Computed values

crystal	space group	case	method	remark	result	measured
cubic SrRuO3	Pm-3m	-	WC	-	net moment 0.32 μB per atom	SrRuO3 (GdFeO3-type orthorhombic perovskite, Pnma): saturation moment per atom 0.32 μB (approximate)
YCr4Mn4Fe4	I4/mmm	-	DFT (PBE)	-	energy of formation 0.08 eV per atom	-
Au2InSb	P21/m	-	AM05	-	density of states within about 0.2 eV of the Fermi level 0.435 states/eV per atom	-
HfNb2N3	I4/mmm	+1.5% biaxial strain in the (110) plane	MACE-MPA-0 (machine-learned potential)	-	energy relative to the unstrained cell 9.099 meV/atom; mean in-plane stress, positive in tension 8.160 GPa	-
BiSeCl	Pnma	at 1.5 GPa	DFT (PBE)	-	theoretical smallest direct gap 1.771 eV	-
MgPt3O6	Cmmm	-	DFT (PBEsol)	-	volume 11.1 Å³ per atom	-
YTaO4	P-4m2	-	PW91	-	theoretical smallest direct gap 2.780 eV	YTaO4 (C2/c): band gap 5.0 eV (transmittance)
SiGe₃N₄O₂	#1	+0.8% uniaxial strain along [010]	DFT (PBE)	-	longest distance from Si to its first shell of neighbours 1.750 Å; mean transverse strain -0.194 %	-
B2NP	P3m1	-	DFT (PBE)	-	lowest optical phonon at the zone centre (negative if imaginary) 274.8 cm⁻¹	-
ZrSSe	-	isolated sheet	r2SCAN meta-GGA	-	ionization potential 6.08 eV	-
ScBi₂AlO₆	#44	-	DFT (PBE)	-	hole mass (harmonic mean over directions) 1.287 m_e	-
KInP₂S₇	#5	+1.5% biaxial strain in the (010) plane	DFT (PBEsol)	-	hole mass (harmonic mean over directions) 1.069 m_e; energy relative to the unstrained cell 1.191 meV/atom; mean in-plane stress, positive in tension 0.573 GPa	-
TaW3S4Se4	P3m1	-	rev-vdW-DF2	doubtful: it includes the strain energy of another functional's geometry	energy of formation -0.80 eV per atom	-
Pb₃Fe₂Si₄O₁₄	#150	-	r2SCAN meta-GGA	-	largest spin moment on one atom 3.980 μB	-
Cu₂CdSnO₄	#164	+0.75% biaxial strain in the (0001) plane	DFT (PBEsol)	-	net moment 0.07 μB per atom	-
B2 HfCo	#221	on the lattice of HfRu	DFT (PBE)	-	density of states within about 0.2 eV of the Fermi level 0.489 states/eV per atom; mean Fermi velocity 4.931 10⁵ m/s; spin polarisation near the Fermi level 62.93 %; largest spin moment on one atom 1.288 μB	-
Ge2Si3	R-3m	+1.5% biaxial strain in the (11-20) plane	DFT (PBE)	-	theoretical smallest direct gap 0.498 eV	-
epsilon-Ag₃Sn	-	-	rSCAN	-	density of states within about 0.2 eV of the Fermi level 0.264 states/eV per atom	-
MnFe₇	#10	+2% biaxial strain in the (001) plane	DFT-LDA	-	density of states within about 0.2 eV of the Fermi level 1.099 states/eV per atom; spin polarisation near the Fermi level 42.74 %; largest spin moment on one atom 2.245 μB	-
tetragonal tungstia	#129	-	DFT (PBE)	doubtful	mean electron mass 0.25 electron masses	WO3 (P21/c): electron mass 0.9 m_e (298 K, approximate value)
Zr₃C₂N	#193	-	DFT (PBEsol)	-	volume 12.4 Å³ per atom	-
K4SbVO6	P3	-	MACE-MPA-0 (machine-learned potential)	-	lowest optical phonon at the zone centre (negative if imaginary) -138.8 cm⁻¹	-
BaTiSe2H2	Pmm2	-	GLLB-SC	-	theoretical band gap 1.17 eV	-
Ag₅CuSn₂	#6	-0.5% uniaxial strain along [100]	r2SCAN meta-GGA	-	density of states within about 0.2 eV of the Fermi level 0.242 states/eV per atom	-